First-principles data

[PET-OMat-S (machine-learned potential)] HfMnPt2 (P4/mmm, #123): lowest zone-center optical phonon frequency (negative if imaginary) = 86.61 cm-1
[rev-vdW-DF2] SnSeTe (P-3m1, #164): N(E) within ~0.4 eV of EF = 0.509 states/eV per atom
[hybrid DFT (HSE06)] Mg2Ge (P-62m): calculated band gap = 0.00 eV [observed: Mg2Ge (Fm-3m): band gap = 0.74 eV (extrapolated to 0 K)]
[r2SCAN+rVV10] MnPdSeS3 (Cm), +1.6% uniaxial strain along [010], other dimensions held: total magnetic moment per atom = 0.49 μ_B/atom
[vdW-DF2] Pd5AuSn3 (P6_3/mcm, #193), at 2.5 GPa: N(E) within ~0.4 eV of EF = 0.460 states/eV per atom
[r2SCAN0] KMnBiCl6 (P312, #149): total magnetic moment per atom = 0.56 μ_B/atom
[DFT-PBEsol] rocksalt sodium fluoride (Fm-3m, #225), biaxially strained by +0.8% in the (001) plane: electron effective mass m* = 0.56 m_0
[DFT (LDA)] Hf3Ga5 (Pmmm, #47): calculated band gap = 0.00 eV
[MS1] HfWN2 (P-6), +0.8% biaxial strain in the (10-10) plane: N(E) within ~0.4 eV of EF = 0.167 states/eV per atom
[revTPSS] TiSi3O8 (P2/m): electron effective mass m* = 1.09 m_0
[DFT-PBEsol] Ga2STe2 (Imm2, #44): cell volume per atom = 27.9 Å³/atom
[EAM (force field)] Ti3Pd5 (P4/mmm), +2.4% uniaxial strain along [100]: elastic strain energy = 0.145 meV atom⁻¹, uniaxial tensile stress (negative in compression) = 0.065 GPa
[HSEsol+SOC] elemental bismuth-IV, biaxially strained by -1.5% in the (010) plane: N(E) within ~0.2 eV of EF = 0.462 states/eV per atom
[DFT (r2SCAN)] HfTiPt3Ni3 (Fmmm), at 3 GPa: cell volume per atom = 13.7 Å³/atom
[DFT-PBEsol] Cd3MnTe4 (R3m), spins alternating (0001) planes: cell volume per atom = 33.2 Å³/atom
[DFT-PBEsol] Au2AlFeO4 (R-3m) (remark: doubtful): polycrystalline shear modulus in the Voigt-Reuss-Hill approximation = 60.44 GPa, modulus of elasticity (Hill average) = 164.8 GPa, c11 = 277.9 GPa, c12 = 151.9 GPa, c13 = 135.9 GPa, c33 = 437.5 GPa
[DFT (LDA)] MnCuCo4Sn2 (P4/mmm), +1.5% biaxial strain in the (001) plane: N(E) within ~0.4 eV of EF = 1.001 states/eV per atom, spin polarisation near the Fermi level = -3.60 %, largest local magnetic moment (spin contribution) = 2.882 μB
[DFT (r2SCAN)] LaTaN2O (Fmmm, #69), biaxially strained by -1.5% in the (001) plane: electron effective mass m* = 0.39 m_0
[DFT-PBEsol] CrGaB2O6 (R-3, #148), uniaxially strained by +2.25% along [0001], zero transverse strain: average distance from each atom to its closest neighbor = 1.509 Å, min. Cr–1NN distance = 2.003 Å, distance from chromium to the furthest atom in its first coordination sphere = 2.003 Å
[OFR2] orthorhombic strontium molybdenum trioxide, [100], [001] shear strain component = +2.25% (remark: doubtful): N(E) within ~0.2 eV of EF = 0.410 states/eV per atom
[HSE06+D3] Zr2PtS6 (P-31m, #162), biaxially strained by +1% in the (0001) plane: lattice parameter a = 6.217 Å, unit cell dimension c = 6.053 Å, crystallographic density Dx = 4.670 g/cm3, average distance from each atom to its closest neighbor = 2.446 Å, min. Pt–1NN distance = 2.414 Å, distance from platinum to the furthest atom in its first coordination sphere = 2.414 Å
[PET-OMAD-S (machine-learned potential)] Ba2Ag4CuGe3 (P-4m2, #115), biaxially strained by +1.5% in the (001) plane: elastic strain energy = 1.652 meV atom⁻¹, ⟨σ∥⟩ (tension positive) = 0.863 GPa
[HSE06+D3(BJ)] C6H6BrN (P2_1/m, #11): calculated band gap = 4.85 eV
[DFT (r2SCAN)] CoPd3Ge2Si2 (P4mm, #99): calculated band gap = 0.00 eV
[sX-LDA] Li2GeSe3 (Cc, #9): calculated band gap = 2.25 eV
[DFT-PBEsol] ZnBi2O4 (C2/m, #12): lowest zone-center optical phonon frequency (negative if imaginary) = -117.1 cm-1, average high-frequency dielectric constant = 6.527, n∞ (orientational average) = 2.555
[PBEsol+DMFT] Z-phase NbCrN, uniaxially strained by +1% along [110], zero transverse strain: largest paramagnetic-state d-shell local moment at long times = 0.136 μB, largest instantaneous d-shell magnetic moment = 1.921 μB, quasiparticle mass enhancement = 1.228
[SevenNet-0 (machine-learned potential)] Si5Ge3Sn2 (Cm, #8): cell volume per atom = 23.9 Å³/atom
[TM] A15 V3Pt: cell volume per atom = 13.6 Å³/atom [observed: volume = 13.95 Å³/atom (diffraction)]
[DFT (LDA)] C6H8Cl2N2Ni (P2/c), at 6 GPa: calculated band gap = 0.48 eV
[DFT (LDA)] HfZrTiVS8 (P2/m): total magnetic moment per atom = 0.08 μ_B/atom
[DFT (r2SCAN)] CeIr3 (R-3m), -1.6% uniaxial strain along [11-20]: crystallographic density Dx = 16.76 g/cm3, avg. transverse strain εT = 0.588 %